Calculated properties

gamma′-Fe₄C, collinear AFM, moments changing sign from one (111) plane to the next / DFT-PBE (remark: doubtful) / volume: 10.8 Å3/atom
In4AlSb5 (space group R3m) / MACE-MPA-0 (machine-learned potential) / volume: 34.8 Å3/atom
Cd4Se3Te (space group P3m1) / bond-order (force field) / volume: 29.0 Å3/atom
PdAu4Cu3Sn4 (space group C2/m) / PET-OMAD-S (machine-learned potential) / volume: 17.9 Å3/atom
orthorhombic Ga₃PNSb (space group Imm2, No. 44) / PET-OMat-S (machine-learned potential) / volume: 20.0 Å3/atom
tetragonal Mn₃Co₆Ga₂Si (space group I4/mmm, No. 139), -1% isotropic strain within the (001) plane / DFT-PBEsol / volume: 10.9 Å3/atom
cubic LiCd (space group Pm3̄m, No. 221) / DFT-PBEsol / volume: 17.2 Å3/atom
hexagonal BaCuBi (space group P6₃/mmc, No. 194), pressure: 1 GPa / DFT-PBEsol / volume: 29.2 Å3/atom [experimental value: BaCuBi (P63/mmc) at ambient pressure: volume = 30.43 Å³/atom (diffraction)]
trigonal MgZn₂Te₃ (space group P3m1, No. 156) / PET-OMat-S (machine-learned potential) / volume: 31.2 Å3/atom
orthorhombic PtGe₂Se₃ (space group Immm, No. 71) / DFT-PBEsol / volume: 19.7 Å3/atom
cubic TiO₂ (space group Fd3̄m, No. 227), -2.4% isotropic strain within the (001) plane / PBE+U / volume: 25.4 Å3/atom [experimental value: unstrained TiO2 (P42/mnm): volume = 10.41 Å³/atom (diffraction)]
AlW3 (space group P2/m) / r²SCAN+rVV10 / volume: 15.4 Å3/atom
cubic ordered Sn₀.₆₂₅Ge₀.₃₇₅ (space group P4̄3m, No. 215) / MACE-MPA-0 (machine-learned potential) / volume: 30.4 Å3/atom
orthorhombic TiTaCoAl₃ (space group Amm2, No. 38) / PET-OMat-S (machine-learned potential) / volume: 15.0 Å3/atom
tetragonal WP (space group I4₁md, No. 109) / DFT-PBE / volume: 14.7 Å3/atom [experimental value: WP (Pnma): volume = 14.39 Å³/atom (diffraction)]
rhombohedral Zn₂LaSbO₆ (space group R3̄, No. 148) / MACE-MPA-0 (machine-learned potential) / volume: 14.0 Å3/atom